DFT results

Compound & Symmetry & System & Theory & Remark & Result & experimental value \\
\hline
AuPS$_{4}$ & I-4, No. 82 & (100) face, 13.1 Å film & HSEsol & - & calculated minimum direct band gap 1.199 eV & - \\
MgSc2S4 & Fd-3m & - & DFT-r2SCAN & - & hole conductivity effective mass (directional harmonic mean) 0.595 m0 & - \\
L10 NiFe & P4/mmm, No. 123 & - & DFT-PBE & - & D(E) averaged from about 0.2 eV below to about 0.2 eV above E$_{F}$ 0.613 states/eV per atom; average v$_{F}$ 4.588 10⁵ m/s; near-E$_{F}$ spin polarization -32.35 %; largest on-site spin moment 2.589 μB & Fe0.5Ni0.5 (alloy, Fm-3m): ordered moment 2.54 μB (single crystal, for Fe, 300 K, disordered, neutron scattering) \\
Al5PAs4 & R3m & - & PBE+D3 & - & m$_{e}$* 0.33 m0 & - \\
PbSnO$_{2}$ & P4mm, No. 99 & two-dimensional crystal, 2 layers & DFT (LDA) & doubtful & ionization energy 5.64 eV & - \\
NbSSe & P63mc & sheet, 4 layers & PW91 & - & D(E) averaged from about 0.2 eV below to about 0.2 eV above E$_{F}$ 0.905 states/eV per atom & - \\
o-hafnia & Pca2$_{1}$, No. 29 & - & HSE03 & - & calculated widest gap in the density of states around E$_{F}$ 5.645 eV; calculated energy gap between occupied and unoccupied states 5.645 eV & HfO2 (amorphous): band gap 5.7 eV (electron energy loss spectroscopy) \\
Hf$_{5}$ZrN$_{6}$ & C2/m, No. 12 & - & revPBE & - & D(E) averaged from about 0.4 eV below to about 0.4 eV above E$_{F}$ 0.284 states/eV per atom & - \\
diamond (carbon) & - & - & DFT (LDA) & - & cell length a 3.528 Å; ρ$_{calc}$ 3.633 g cm⁻³; ⟨d$_{NN}$⟩ 1.528 Å; average nearest-neighbor distance around C (CN = 4) 1.528 Å & a = 3.566 Å (cubic diamond, X-ray diffraction), density 3.5 g/cm³ (diamond, 300 K) \\
alpha-iron & - & (111) face, 4.0 Å film & DFT-PBEsol & - & surface energy per unit area 3.09 J m-2 & Fe (δ, Im-3m): mean surface energy 2.22 J/m² (high temperature, near melting point) \\
WC-type niobium mononitride & - & (11-20) face, 11.8 Å film & MACE-MPA-0 (machine-learned potential) & - & surface energy per unit area 2.40 J m-2 & - \\
CaPd$_{2}$As$_{2}$ & I4/mmm, No. 139 & (100) face, 6.5 Å film & revPBE & - & vacuum work function 3.70 eV & - \\
Sc3NTe3 & P-62m & S substituting for N, 1 in 4 & DFT-PBE & doubtful: it includes the strain energy of another functional's geometry & ΔE$_{sub}$ 0.54 eV & - \\
cinnabar CdTe & P3121 & (10-10) surface, 13.1 Å film & HSE06@PBE & - & conduction band minimum below the vacuum level 3.66 eV & CdTe (cubic, F-43m): electron affinity 4.28 eV \\
Ti$_{2}$PtNiSi$_{2}$ & P2$_{1}$/m, No. 11 & (010) face, 3.7 Å film & DFT-PBE & - & vacuum work function 4.49 eV & - \\
ordered AlTe$_{0.5}$Se$_{0.25}$S$_{0.25}$ & - & two-dimensional crystal & revPBE+D3 & doubtful & ionization energy 4.68 eV & - \\
Ti$_{4}$Al$_{2}$CN & P-3m1, No. 164 & - & DFT-PBEsol & doubtful: it includes the strain energy of another functional's geometry & E$_{f}$ -1.10 eV/atom & - \\
HfSiC$_{2}$ & R3m, No. 160 & (11-20) face, 8.2 Å film & DFT-PBEsol & - & conduction band minimum below the vacuum level 3.10 eV & - \\
BiSbSeTe$_{2}$ & P2$_{1}$/m, No. 11 & As atom occupying a Te lattice site (next to 2 Bi and 1 Sb), 12.5% As & PBE+D3(BJ) & - & cell length a 7.268 Å; unit-cell edge length b 4.200 Å; c-axis lattice parameter 10.06 Å; mean distance between the dopant and its 3 nearest neighbours 2.807 Å; per-atom volume change ΔV/V$_{0}$ -3.058 % & - \\
ordered Sn$_{0.5}$Ge$_{0.5}$Bi$_{2}$Se$_{2}$Te$_{2}$ & - & neutral Sn on the Bi site (site 2 of 4) in a sheet, 28-atom cell, from the pure elements & PET-OMat-S+D3(BJ) (machine-learned potential) & - & ΔE$_{f}$ -0.42 eV & - \\
CaAl$_{2}$Ga$_{2}$O$_{7}$ & P-1, No. 2 & - & MACE-MPA-0+D3(BJ) (machine-learned potential) & - & mean atomic volume 13.1 A^3/atom & - \\
aluminum monoxycarbide (Al$_{2}$CO) & P-6m2, No. 187 & (11-20) face, 8.6 Å film & DFT-r2SCAN & - & ionization energy 5.26 eV & - \\
MnNiAgGa & P4mm, No. 99 & (110) face, 4.0 Å film & DFT-PBE & - & D(E) averaged from about 0.2 eV below to about 0.2 eV above E$_{F}$ 0.863 states/eV per atom; near-E$_{F}$ spin polarization -38.61 %; largest on-site spin moment 3.866 μB & - \\
Ti$_{2}$HfCN$_{2}$ & Imm2, No. 44 & (010) face, 6.5 Å film & DFT-r2SCAN & - & surface energy per unit area 1.63 J m-2 & - \\
ordered W$_{0.5}$Mo$_{0.5}$SSe & Pm, No. 6 & - & MACE-MPA-0+D3(BJ) (machine-learned potential) & - & mean atomic volume 19.2 A^3/atom & - \\
Ag3Sn & - & (100) film, about 7 Å thick, with Pd for the outermost Ag & DFT-PBE & doubtful & D(E) averaged from about 0.2 eV below to about 0.2 eV above E$_{F}$ 0.367 states/eV per atom & - \\
B$_{3}$NP$_{2}$ & Imm2, No. 44 & (100) face, 4.5 Å film & MACE-MPA-0 (machine-learned potential) & - & surface energy per unit area 1.15 J m-2 & - \\
β-magnesium dichloride & P-3m1, No. 164 & - & r2SCAN+D3(BJ) & - & isotropic shear modulus μ (Hill approximation) 14.80 GPa; Hill-averaged Young's modulus 37.15 GPa; C$_{11}$ 79.94 GPa; C$_{12}$ 20.36 GPa; C$_{13}$ 8.26 GPa; C$_{33}$ 27.55 GPa & - \\
RuCoAl2 & Fm-3m & (110) surface, 6.2 Å film & DFT-PBEsol & - & D(E) averaged from about 0.2 eV below to about 0.2 eV above E$_{F}$ 1.078 states/eV per atom & - \\
Sn2Ge4Se3Te3 & Cm & (010) surface, 12.5 Å film & HSE06@PBE & - & calculated band gap 0.83 eV & - \\
AlN & F-43m & (110) surface, 9.3 Å film & DFT-HSE06 & - & calculated band gap 3.80 eV & bulk AlN (zincblende, F-43m): band gap 5.34 eV \\
barium ditelluride (BaTe$_{2}$) & I4/mcm, No. 140 & Cs atom occupying a Ba lattice site, 25% Cs & rSCAN & - & calculated widest gap in the density of states around E$_{F}$ 0.694 eV; calculated energy gap between occupied and unoccupied states 0.000 eV & - \\